1. GaSn [P-6m2]: r2SCAN meta-GGA E_f 0.2 eV atom⁻¹
2. TiRh2Al5 [Cm]: HSE12s cell volume per atom 15 Å^3/atom
3. C7H5IO2 [P21]: r2SCAN+rVV10 cell volume per atom 12 Å^3/atom [expt.: volume 11.98 Å³/atom (153 K, diffraction)]
4. Fe2WCSn [P4/mmm], on the lattice of Fe2CrCSn: r2SCAN meta-GGA mean NN distance 2.129 Å, average distance from the W site to its 2 nearest neighbors 2.029 Å
5. Ga2Al3B3P8 [P-6m2]: rev-vdW-DF2 cell volume per atom 17 Å^3/atom
6. Pb4Sn2STe5 [P3m1]: r2SCAN meta-GGA E_f -0.4 eV atom⁻¹
7. BAl4As4Sb [I-4m2]: r2SCAN meta-GGA C13 54.68 GPa, C33 134.2 GPa, C44 55.03 GPa, Voigt-Reuss-Hill Poisson ratio ν_VRH 0.251, empirical-model Hv 6.939 GPa, v_L (polycrystal) 5.847 km/s
8. LaMn2SiN [Cmcm]: r2SCAN meta-GGA longest N–X distance (X = first-shell neighbor) 1.925 Å
9. Mg2CdCl6 [C2/m]: HSE06+D3 theoretical band gap 5.7 eV
10. Ba2Ca2LiZn [Amm2]: GGA-PBEsol (remark: doubtful) mean NN distance 3.130 Å, c-axis length 23.02 Å, average distance from the Li site to its 2 nearest neighbors 2.722 Å
11. SO2 [Aea2]: rev-vdW-DF2 CBM effective mass 2.51 m_e
12. BaCrV2O8 [P-3m1], on the lattice of BaMoV2O8: PBEsol+DMFT largest long-lived d-shell local moment in the paramagnetic state 1.940 μ_B, largest instantaneous d-shell magnetic moment 2.301 μ_B
13. LaNiSb2 [P4/nmm]: HSE06 hybrid DFT (remark: doubtful: it includes the strain energy of another functional's geometry) E_f -0.9 eV atom⁻¹
14. CoPtSi [P63/mmc]: optB88-vdW (remark: doubtful: it includes the strain energy of another functional's geometry) E_f -0.3 eV atom⁻¹
15. SnPb2S3 [P-3m1]: GGA-PBEsol cell volume per atom 25 Å^3/atom
16. SnPb2TeO4Br2 [Amm2], +1.2% biaxial strain in the (100) plane: GGA-PBEsol CBM effective mass 0.33 m_e
17. AgAuO2 [Cmcm]: GGA-PBEsol ρ 9.558 g/cm^3, mean NN distance 2.127 Å, a 3.464 Å, b-axis lattice constant 11.24 Å, c-axis length 6.013 Å, average distance from the Ag site to its 6 nearest neighbors 2.450 Å
18. InGaBi2 [I-42d], +3.6% biaxial strain in the (001) plane: r2SCAN meta-GGA cell volume per atom 36 Å^3/atom
19. half-Heusler DyNiSb: GGA-PBEsol a 6.272 Å, ρ 9.232 g/cm^3, mean NN distance 2.716 Å [expt.: a = 6.298 Å (MgAgAs type (half-Heusler))]
20. P2S2Se [R-3m]: RPA@r2SCAN E_f 0.1 eV atom⁻¹
21. La2Ir3RhGe4 [P-4m2], at 20 GPa: r2SCAN meta-GGA power reflection coefficient at 589 nm 50.04 %, k at 589 nm 2.831, real refractive index (193 nm) 1.990, k at 193 nm 1.744
22. C5H5BrClN [Pca21], at 0.5 GPa: r2SCAN+D3(BJ) longest H–X distance (X = first-shell neighbor) 1.082 Å, relative volume variation -3.333 %
23. Ag6InGe [Fmmm]: r2SCAN meta-GGA ρ 9.601 g/cm^3, mean NN distance 2.872 Å, a 5.995 Å, b-axis lattice constant 8.284 Å, c-axis length 11.63 Å, average distance from the Ag site to its 10 nearest neighbors 2.931 Å
24. RuZn7 [Fm-3m], -2% uniaxial strain along [001]: PET-MAD-S 1.6 (machine-learned potential) elastic strain energy 1.108 meV atom⁻¹, uniaxial tensile stress (negative in compression) -1.305 GPa